LaY2Lu3N6 (C2/m) by r²SCAN → calculated density 8.742 g/cc, average nearest-neighbour interatomic distance 2.377 Å, unit-cell parameter a 6.005 Å, b lattice parameter 10.39 Å, c lattice constant 5.975 Å, ∠(a, c) of the conventional cell 109.4 deg
Ag2Ga2Se3Po (C2, No. 5), neutral Se monovacancy (VSe) (site 1 of 2), 32-atom host supercell, chemical potentials taken from the elemental phases by PET-MAD-S 1.6 (machine-learned potential) → ΔEf 2.10 eV
(100)-oriented CaMnFeSi2 surface (I-4m2, No. 119), 5.8 Å thick film by HISS → magnetic moment per atom 1.19 μB/atom
ordered Hf0.5Zr0.5Ge (R-3m, No. 166) by r²SCAN+D3(BJ)-ATM → electronic DOS in a window of about ±0.4 eV centered on the Fermi energy 0.235 states/eV per atom
KAs2 (C2/m), (110) surface, 13.7 Å film by vdW-DF-cx (remark: doubtful: it includes the strain energy of another functional's geometry) → surface energy σ 0.59 J m-2
H6AlO4I (C2/c, No. 15), substitutional Hg on the Al site (HgAl), substitution level 1/4 by PBEsol → net μ_spin per cell 1 Bohr magnetons, maximum local spin moment 0.215 Bohr magnetons
zinc-blende InBi by PBEsol → volume per atom 38.0 Å³ per atom [experiment: InBi (P4/nmm): volume = 29.88 Å³/atom (diffraction)]
ordered PbS0.125Se0.75Te0.125 (Cmmm, No. 65), neutral Se monovacancy (VSe) (site 2 of 2), 32-atom host supercell, chemical potentials taken from the elemental phases by r²SCAN → ΔEf 2.59 eV
Mo8Ru (I4/mmm, No. 139) by WC (remark: doubtful: it includes the strain energy of another functional's geometry) → formation energy from the elements 0.07 eV atom⁻¹
BaAsF (Cmcm, No. 63) by optPBE-vdW (remark: doubtful: it includes the strain energy of another functional's geometry) → formation energy from the elements -2.50 eV atom⁻¹
(100)-oriented SrFe2NAs surface (Cmcm, No. 63), 5.8 Å thick film by PBEsol → surface energy σ 1.62 J m-2
Ti2PS2 (R-3m, No. 166), 2D sheet, 1-layer by r²SCAN → electronic DOS in a window of about ±0.2 eV centered on the Fermi energy 0.465 states/eV per atom